DFT results

When Ca2Rh3Ni (space group R-3m) ([1-100] axis strained uniaxially by +1%) is calculated with r²SCAN, the lowest Γ-point phonon frequency excluding acoustic modes (imaginary reported as negative) is 102.4 1/cm. We ran OFR2 on niobium monoxide (space group Pm-3m) ([111] axis strained uniaxially by -0.5%) and found that its volume per atom is 12.3 Å^3/atom. As measured, unstrained NbO (Pm-3m) has a volume of 12.44 Å³/atom (diffraction). We ran HSE06 on Sc3Co2Ga (space group P4/mmm) ([001] axis strained uniaxially by -2.4%) (remark: without LO-TO splitting) and found that its highest Γ-point phonon frequency is 277 1/cm. When cubic perovskite BaOsO3 (at 16 gigapascals) is calculated with HSE06, the volume per atom is 11.9 Å^3/atom. We ran r²SCAN on MgZr2C (space group R3m) (lattice parameters set to MgTi2C values) and found that its average DOS within approximately ±0.2 eV of the Fermi level is 0.689 states/eV per atom, its avg. Fermi velocity v_F is 2.917 10⁵ m/s, its directionally averaged bare plasma frequency is 3.454 eV, its intraband plasma energy for polarisation parallel to the basal plane is 3.634 eV, its free-carrier plasma energy in the c direction is 3.061 eV and its orientation-averaged ρλ product is 15.77 10⁻¹⁶ Ω m². When BaZnIn (space group C2/m) is calculated with PBEsol (remark: without LO-TO splitting), the highest Γ-point phonon frequency is 138 1/cm. When B7N4P3 (space group I-4m2) is calculated with PBEsol, the enthalpy of formation is -0.53 eV/atom. When BaCaSe2 (space group P63/mmc) is calculated with HSE06, the calculated direct gap E_g,dir is 3.358 eV. When V2MoSi2 (space group P4/mbm) is calculated with rSCAN, the enthalpy of formation is -0.45 eV/atom. When GaAl4As5 (space group I-4) is calculated with PET-MAD-S 1.6 (machine-learned potential), the G_H is 39.96 GPa, the VRH Young's modulus is 100.0 GPa, the Poisson's ratio from the Hill-averaged bulk and shear moduli is 0.252, the empirical Vickers hardness estimate is 6.033 GPa, the longitudinal sound velocity v_l (polycrystalline) is 5.484 km/s and the transverse acoustic velocity v_T in polycrystalline form is 3.159 km/s. When GaAl2B2Sb5 (space group R3m) is calculated with PBEsol, the G_H is 35.91 GPa, the VRH Young's modulus is 90.73 GPa, the elastic constant C11 is 109.6 GPa, the elastic constant C12 is 37.84 GPa, the elastic constant C13 is 34.12 GPa and the elastic constant C33 is 147.3 GPa. We ran PBEsol on SrInFeF6 (space group P3m1) (on the lattice of BaInFeF6) (remark: without LO-TO splitting) and found that its highest Γ-point phonon frequency is 478 1/cm.